Computed values

Calculations on Fe4Ni15Sn (space group #123) with DFT-r2SCAN yield an E_form of -0.1 eV atom⁻¹. Calculations on CuMn2Ti3(PO4)6 (space group #1) with r2SCAN+U yield an E_form of -2.6 eV atom⁻¹. Calculations on PmTm3S6 (space group #11) with DFT-r2SCAN yield an E_form of -2.4 eV atom⁻¹. Calculations on LiCuGa2S4 (space group #82) with DFT-r2SCAN yield an E_form of -0.9 eV atom⁻¹. With DFT-r2SCAN, we obtain for Pd7Zn3 (space group #12) an E_form of -0.4 eV atom⁻¹. With DFT-r2SCAN, we obtain for SrIn2Ga2 (space group #139) an E_form of -0.4 eV atom⁻¹. With DFT-r2SCAN, we obtain for Cu4Al (space group P213) an E_form of -0.1 eV atom⁻¹. Calculations on ScMo13P9 (space group #187) with DFT-r2SCAN yield an E_form of -0.6 eV atom⁻¹. Calculations on C38H30Ge2O2Pt (space group #2) with r2SCAN+rVV10 yield an E_form of 0.0 eV atom⁻¹. With DFT-r2SCAN, we obtain for ScAgZn14 (space group #38) an E_form of 0.0 eV atom⁻¹. With DFT-r2SCAN, we obtain for Hf2Zr3Fe2 (space group C2/m) an E_form of 0.0 eV atom⁻¹. With DFT-r2SCAN, we obtain for KBeAsO4 (space group #82) an E_form of -2.1 eV atom⁻¹. Calculations on LiB15 (space group Imma) with DFT-r2SCAN yield an E_form of -0.1 eV atom⁻¹. Calculations on CsRb2Pb2F7 (space group #12) with DFT-r2SCAN yield an E_form of -2.7 eV atom⁻¹. Calculations on Na3Tl3OsO8 (space group #12) with DFT-r2SCAN yield an E_form of -1.2 eV atom⁻¹. With DFT-r2SCAN, we obtain for CaAg2 (space group #191) an E_form of -0.2 eV atom⁻¹. In the lab, CaAg2 (KHg2 type, Imma) shows a formation enthalpy of -72.31 kJ/mol (solution calorimetry).